Calculated properties

Within PET-MAD-S 1.6+D3(BJ) (machine-learned potential), monoclinic SnRb2Cl2Br4 in C2/m is found to have a Voigt–Reuss–Hill shear modulus of 7.54 GPa, a Hill Young's modulus EH of 19.61 GPa, a VRH Poisson's ratio of 0.300, a longitudinal acoustic velocity (polycrystalline average) of 2.575 km/s, a polycrystalline shear wave velocity of 1.376 km/s and a Debye characteristic temperature from elastic data of 144.9 K.
Within DFT (PBEsol), zircon-type yttrium vanadate is found to have a Voigt–Reuss–Hill shear modulus of 50.70 GPa, a Hill Young's modulus EH of 135.5 GPa, a single-crystal elastic constant C11 of 248.2 GPa, a single-crystal elastic constant C12 of 50.73 GPa, a single-crystal elastic constant C13 of 87.22 GPa and a single-crystal elastic constant C33 of 316.0 GPa. In experiments on it, the Young's modulus is 133 GPa, the C11 is 244.5 GPa (zircon, 300 K, ultrasonic), the C12 is 48.9 GPa, the C13 is 81.2 GPa and the C33 is 313.7 GPa (zircon, 300 K, ultrasonic).
tetragonal ScLaO2S in P4mm was studied in PET-OMat-S (machine-learned potential), where its Voigt–Reuss–Hill shear modulus equals 36.19 GPa, its Hill Young's modulus EH equals 95.76 GPa, its single-crystal elastic constant C11 equals 177.7 GPa, its single-crystal elastic constant C12 equals 60.77 GPa, its single-crystal elastic constant C13 equals 64.55 GPa and its single-crystal elastic constant C33 equals 103.6 GPa.
ZrNi2Cd3 in P6/mmm was studied in PET-OMat-S (machine-learned potential), where its Voigt–Reuss–Hill shear modulus equals 40.83 GPa, its Hill Young's modulus EH equals 108.6 GPa, its single-crystal elastic constant C11 equals 155.0 GPa, its single-crystal elastic constant C12 equals 94.07 GPa, its single-crystal elastic constant C13 equals 69.61 GPa and its single-crystal elastic constant C33 equals 178.6 GPa.